Calculated properties

In the lab, NaOH (P21/m) shows a volume of 10.98 Å³/atom (diffraction). Calculations on monoclinic sodium hydroxide in P2₁/m with AM05 yield an average volume per atom of 10.9 Å³ per atom.
With PBEsol, we obtain for MoFeIn in I4mm (fixed MoFeAl cell) a net magnetic moment μ of 0.06 Bohr magnetons per atom.